Simulation summary

At the MACE-MPA-0+D3(BJ) (machine-learned potential) level, Sc2InAl2N5 in I4/mmm (+2% uniaxial strain along [001], other dimensions held) shows an E_strain of 4.564 meV atom⁻¹ and a uniaxial tensile stress (negative in compression) of 6.412 GPa. According to SevenNet-0 (machine-learned potential), RuCuAl2 in P4/mmm has a G_VRH of 39.54 GPa, a VRH Young's modulus of 109.7 GPa, an elastic tensor component C11 of 227.9 GPa, an elastic tensor component C12 of 143.8 GPa, an elastic tensor component C13 of 132.9 GPa and an elastic tensor component C33 of 197.6 GPa. At the DFT-PBEsol level, MgMnTe2 in Cm shows a volumetric mass density of 4.431 g/cm^3, an average nearest-neighbour interatomic distance of 2.698 Å, a unit-cell parameter a of 7.655 Å, a lattice parameter b of 4.490 Å, a unit cell dimension c of 7.727 Å and a cell angle beta (conventional cell) of 109.3 deg. According to DFT-PBE, α-Hf has a density of electronic states g(E) within roughly 0.2 eV on either side of the Fermi level of 0.791 states/eV per atom and a mean Fermi speed of 3.989 10⁵ m/s. According to DFT-PBEsol, Cu5ZnO6 in P-3m1 has a density of electronic states g(E) within roughly 0.4 eV on either side of the Fermi level of 0.689 states/eV per atom. At the DFT-PBEsol level, trigonal GaAl5N4As2 in P3m1 shows a calculated VBM–CBM gap of 0.00 eV. According to DFT-PBE, 3C-SiC in F-43m has a heat of formation of -0.27 eV/atom. In the lab, it shows a formation enthalpy of -65.3 kJ/mol (β, cubic, 298 K). According to DFT-PBEsol, rhombohedral MgInAlO4 in R3m (+1.6% biaxial strain in the (0001) plane) has an E_strain of 4.848 meV atom⁻¹ and a mean biaxial stress (tension positive) of 4.368 GPa. According to DFT-r2SCAN, tetragonal Ba2TiZrO6 in P4/mmm (-1% uniaxial strain along [100]) has a unit cell dimension c of 4.134 Å, a volumetric mass density of 6.173 g/cm^3, an average nearest-neighbour interatomic distance of 2.177 Å, a shortest Ti–neighbor distance in the first coordination shell of 1.970 Å, a longest Ti bond length in the first coordination shell of 2.067 Å and a mean ε_trans of 0.244 %. According to DFT-PBEsol, hexagonal Zr2GeO3 in P-6m2 has an average volume per atom of 13.2 Å3/atom. At the DFT-PBEsol level, rhombohedral Li6SbBi in R-3m (+1% biaxial strain in the (0001) plane, other dimensions held) (remark: without LO-TO splitting) shows a maximum zone-center phonon frequency (no LO-TO splitting) of 410 cm⁻¹. At the DFT-PBEsol level, tetragonal Na2SrSiS4 in I-4 shows a total-energy difference E − E(ordered I-42m) of 80.98 meV atom⁻¹. At the PBE+D3 level, fluorite CaF2 shows a calculated VBM–CBM gap of 7.16 eV. In the lab, it shows a band gap of 12.6 eV. According to DFT (LDA), rhombohedral ordered BiTe0.25Se0.75 in R-3m has a heat of formation of -0.13 eV/atom. At the DFT-PBEsol level, orthorhombic RuCo2Si6 in Immm (at 2.5 GPa) shows a density of electronic states g(E) within roughly 0.2 eV on either side of the Fermi level of 0.435 states/eV per atom. At the DFT-PBEsol level, diamond (C) (-2% biaxial strain in the (001) plane) shows a reciprocal of the direction-averaged inverse hole effective mass of 0.331 m0, an E_strain of 17.40 meV atom⁻¹ and a mean biaxial stress (tension positive) of -25.25 GPa. Measurements on unstrained C (diamond, Fd-3m) find a hole mass of 0.75 m_e (300 K, density-of-states). According to DFT-PBEsol, rhombohedral Y3InN4 in R-3m has a calculated VBM–CBM gap of 0.88 eV. At the DFT-PBEsol level, monoclinic Pt3NiGe2Si2 in Pm (+1.2% uniaxial strain along [001]) shows a unit-cell parameter a of 5.502 Å, a lattice parameter b of 7.154 Å, a unit cell dimension c of 6.063 Å, a volumetric mass density of 11.76 g/cm^3, an average nearest-neighbour interatomic distance of 2.404 Å and a shortest Si–neighbor distance in the first coordination shell of 2.347 Å. According to MACE-MPA-0 (machine-learned potential), tetragonal Ni2GeSi2 in I4/mmm (remark: doubtful: it relaxed to a cell whose proportions differ from the given one's by over 8%) has an average volume per atom of 14.3 Å3/atom. According to LDA+U, BaSnO3 in I4/m has a me* of 0.35 m0. When BaSnO3 (Pm-3m) is measured, the electron mass is 0.4 m_e (film, 298 K, from thermopower versus carrier density, La-doped, thermopower modulation). At the DFT-PBE level, AgCrS2 in R3m (-4.5% biaxial strain in the (0001) plane) shows a highest spin moment of any atom of 3.042 Bohr magnetons. Experiment gives AgCrS2 (R3m) an ordered moment of 2.66 μB (for Cr, at 1.5 K, by neutron diffraction, on a powder). According to DFT-PBEsol, Bi2Sb2P3I3 in Cm has a unit-cell parameter a of 21.65 Å, a lattice parameter b of 3.881 Å, a unit cell dimension c of 7.295 Å, a volumetric mass density of 6.184 g/cm^3, an average nearest-neighbour interatomic distance of 2.706 Å and a cell angle beta (conventional cell) of 95.98 deg. At the SevenNet-0 (machine-learned potential) level, wurtzite GaN in P63mc shows an average volume per atom of 11.7 Å3/atom. Experimentally, GaN (P63mc) has a volume of 11.52 Å³/atom (diffraction). According to DFT-PBEsol, trigonal HgMg2SeTe2 in P3m1 (-1.2% biaxial strain in the (0001) plane) has a unit-cell parameter a of 4.420 Å, a unit cell dimension c of 10.95 Å, a volumetric mass density of 5.229 g/cm^3, an average nearest-neighbour interatomic distance of 2.682 Å, a shortest Hg–neighbor distance in the first coordination shell of 2.774 Å and a longest Hg bond length in the first coordination shell of 2.795 Å.